CPb3 [P-4m2], +2% biaxial strain in the (001) plane; PET-MAD-S 1.6 (machine-learned potential); V/N: 28.3 Å³ per atom
IrCoGeSi [P21], +0.75% uniaxial strain along [100]; PET-OMat-S (machine-learned potential); V/N: 13.4 Å³ per atom
In2HfWO7 [Cm]; PET-OMat-S (machine-learned potential); V/N: 15.6 Å³ per atom
wurtzite gallium(III) phosphide [P6_3mc]; r2SCAN; V/N: 20.6 Å³ per atom [experiment: GaP (F-43m): volume = 20.24 Å³/atom (diffraction)]
Ti [Im-3m]; GFN1-xTB (tight binding); V/N: 17.8 Å³ per atom [experiment: volume = 17.68 Å³/atom (298 K, diffraction)]
chromium mononitride (CrN) [P6_3/mmc]; PBEsol; V/N: 7.9 Å³ per atom [experiment: CrN (Fm-3m): volume = 8.92 Å³/atom (diffraction)]
BeLa2Sb2Te [P-6m2], at 6 GPa; PET-OMAD-S (machine-learned potential); V/N: 32.0 Å³ per atom
Hf2TiC3 [I4/mmm]; r2SCAN; V/N: 11.8 Å³ per atom
WZ gallium(III) arsenide, -2.25% [11-20] uniaxial strain; GFN1-xTB (tight binding); V/N: 23.8 Å³ per atom [experiment: unstrained GaAs (F-43m): volume = 22.59 Å³/atom (diffraction)]
Mo4SSe6Te [Pm], +3% [010] uniaxial strain; SevenNet-l3i5+D3(BJ) (machine-learned potential); V/N: 20.4 Å³ per atom
ReBiO4 [Cmcm]; PBEsol; V/N: 13.3 Å³ per atom [experiment: volume = 13.20 Å³/atom (diffraction)]
LiAlW2O8 [P2]; PBE; V/N: 10.6 Å³ per atom
SbBPAs [R3m]; PBEsol; V/N: 20.3 Å³ per atom
Si3GeC2 [Cc], -2.4% (001) biaxial strain; CHGNet 0.3.0 (machine-learned potential); V/N: 12.9 Å³ per atom
Sc4N3F3 [C2]; PBEsol; V/N: 12.7 Å³ per atom
Cd2SO [P4/mmm], +1% biaxial strain in the (110) plane; PET-OMat-S (machine-learned potential); V/N: 17.6 Å³ per atom
Na3Ag2NiO4 [Pmn2_1]; PBE+U; V/N: 14.2 Å³ per atom
PbAs2O6 [P-31m], under 2.5 GPa; PBE; V/N: 13.0 Å³ per atom
MnCoPtNi [Pmmm], +1.5% biaxial strain in the (001) plane; vdW-DF2; V/N: 14.2 Å³ per atom
Ga2PAs [Pm], ordered, space group Pm, 44% unlike pairs; LDA; V/N: 20.8 Å³ per atom
CsCl-type PdLi [Pm-3m], -1% (001) biaxial strain; r2SCAN; V/N: 13.0 Å³ per atom [experiment: unstrained PdLi (Pm-3m): volume = 13.19 Å³/atom (diffraction)]
NbTiV2Si4 [Pmmm], +2% biaxial strain in the (010) plane; PET-OMat-S (machine-learned potential); V/N: 14.4 Å³ per atom
InGa2Sb3 [P3m1], at 1.5 GPa; PBEsol; V/N: 29.7 Å³ per atom
HfWO4 [Pc]; PBE; V/N: 11.1 Å³ per atom